Computed values

We ran DFT (r2SCAN) on Co3Pt2O7 (P-3c1) and found that its incompressibility is 216 GPa.

We ran DFT (r2SCAN) on Ir3FeU2 (No. 194) and found that its incompressibility is 192 GPa.

We ran DFT (r2SCAN) on YFeO3 (P63cm) and found that its incompressibility is 168 GPa.

In experiments on V2O5 (Pmmn), the bulk modulus is 50 GPa. We ran r2SCAN+U+rVV10 on V2O5 (No. 11) (NM calculation) and found that its incompressibility is 53 GPa.

We ran DFT (r2SCAN) on Co4Ni4Pt (I4/mmm) and found that its incompressibility is 224 GPa.

Measurements on ThSb (Fm-3m) find a bulk modulus of 84 GPa (high-pressure X-ray diffraction). When NaCl-type ThSb is calculated with r2SCAN+rVV10, the incompressibility is 87 GPa.

We ran DFT (r2SCAN) on Ru6CoMn (No. 25) and found that its incompressibility is 251 GPa.

When Ga3Ni6CoLi2 (No. 139) is calculated with DFT (r2SCAN), the incompressibility is 149 GPa.

When BaB2C2 (No. 140) is calculated with DFT (r2SCAN), the incompressibility is 127 GPa.

When MnCuTeS (No. 156) is calculated with DFT (r2SCAN), the incompressibility is 57 GPa.

When ilmenite NaSbO3 is calculated with DFT (r2SCAN), the incompressibility is 85 GPa.

We ran DFT (r2SCAN) on BaTh2O2N2 (R-3m) and found that its incompressibility is 136 GPa.

When Cu3Pd4Ni2 (No. 139) is calculated with DFT (r2SCAN), the incompressibility is 181 GPa.

We ran r2SCAN+U on Cu9Mg8Fe3Sb4O27 (Cm) and found that its incompressibility is 131 GPa.

When Nb2Hf4CrMnN6 (No. 99) is calculated with DFT (r2SCAN), the incompressibility is 240 GPa.

When GaGe14Sb (F-43m) is calculated with DFT (r2SCAN), the incompressibility is 66 GPa.

When CoMoB (No. 62) is calculated with DFT (r2SCAN), the incompressibility is 329 GPa.

Measurements on YTiO3 (GdFeO3-type perovskite, Pnma) find a bulk modulus of 163 GPa (isothermal, from high-pressure compression). We ran r2SCAN+U on YTiO3 (Cc) and found that its incompressibility is 146 GPa.

We ran DFT (r2SCAN) on MgCu5O8 (No. 2) and found that its incompressibility is 113 GPa.

Measurements on V2O3 (karelianite, R-3c) find a bulk modulus of 171 GPa (isothermal, pressure derivative assumed 4, high-pressure XRD). We ran r2SCAN+U on V2O3 (No. 2) and found that its incompressibility is 191 GPa.

We ran DFT (PBEsol) on Cr2YSi2C (No. 123) and found that its incompressibility is 173 GPa.

When BeSiP2 (I-42d) is calculated with DFT (r2SCAN), the incompressibility is 100 GPa.

When Zn2V4O9 (P-1) is calculated with r2SCAN+U, the incompressibility is 203 GPa.

When Ga2Mn4NbC3 (No. 166) is calculated with DFT (r2SCAN), the incompressibility is 165 GPa.

We ran r2SCAN+rVV10 on Pd3Hg5Te (Ima2) and found that its incompressibility is 90 GPa.

We ran r2SCAN+rVV10 on Bi3Sb5Te2Se7S3 (No. 11) and found that its incompressibility is 25 GPa.

When Be27Fe6B4 (No. 166) is calculated with DFT (r2SCAN), the incompressibility is 160 GPa.

We ran r2SCAN+U+rVV10 on CoB4O6F2 (No. 147) and found that its incompressibility is 100 GPa.

When Be5Pd4Co3 (No. 123) is calculated with DFT (r2SCAN), the incompressibility is 185 GPa.

When Nb4ZnSi7 (C2) is calculated with DFT (r2SCAN), the incompressibility is 175 GPa.

We ran DFT (r2SCAN) on Fe3Se4 (C2/m) and found that its incompressibility is 28 GPa.

When V5Li8S14 (No. 11) is calculated with DFT (r2SCAN), the incompressibility is 51 GPa.